DFT results

orthorhombic ordered Sn0.5Si0.5O2 (Cmmm), -1.5% biaxial strain in the (001) plane
functional: DFT (PBEsol)
energy difference ΔE with respect to the unstrained lattice: 6.321 meV atom⁻¹
half-trace of the in-plane stress tensor (compression negative): -6.651 GPa

YF3 (Pm-3m)
functional: DFT (PBE)
V/N: 21.0 Å^3/atom
lab value: YF3 (Pnma): volume = 11.96 Å³/atom (diffraction)

monoclinic Th2N2BrCl (P21/m), -3% biaxial strain in the (001) plane
functional: MACE-MPA-0 (machine-learned potential)
V/N: 19.9 Å^3/atom

orthorhombic HfZr2N3 (Immm)
functional: DFT (PBEsol)
density of states within about 0.2 eV of the Fermi energy: 0.316 states/eV per atom